LDA gives KHF2 (I4/mcm) (-2.4% biaxial strain in the (110) plane) a lowest ω_opt(Γ) (< 0 if imaginary) of 99.27 cm-1, an average electronic part of the relative permittivity of 2.053 and an isotropically averaged refractive index n(λ → ∞) of 1.433. Experimentally, unstrained KHF2 (I4/mcm) has a refractive index of 1.352 (at 589 nm, middle principal value).
GFN1-xTB (tight binding) gives ZrMoS4 (P-6m2) (+1.6% strain applied along the [0001] axis) (remark: doubtful: it relaxed to a cell whose proportions differ from the given one's by over 8%) a mean atomic volume of 19.7 Å3/atom.
WC gives NiCu3 (Cmmm) (P = 6 GPa) a theoretical E_gap of 0.00 eV. In experiments on Cu0.75Ni0.25 (alloy, Fm-3m) at ambient pressure, the band gap is 0 eV (metallic, no gap).
PBEsol gives rock-salt VN (Fm-3m) (on the lattice of TiN) a density of states N(E) averaged over approximately EF ± 0.2 eV of 0.956 states/eV per atom, an average Fermi velocity of 3.960 10⁵ m/s, a shear modulus (VRH average) of 130.0 GPa, an E_Hill of 326.9 GPa, a stiffness matrix element C11 of 420.1 GPa and a stiffness matrix element C12 of 126.1 GPa. Measurements on VN (Fm-3m) find a C11 of 533 GPa (film, line-focus acoustic microscopy) and a C12 of 135 GPa (film, line-focus acoustic microscopy). Measurements on unstrained VN (NaCl type, Fm-3m) find a shear modulus of 142 GPa and a Young's modulus of 357 GPa.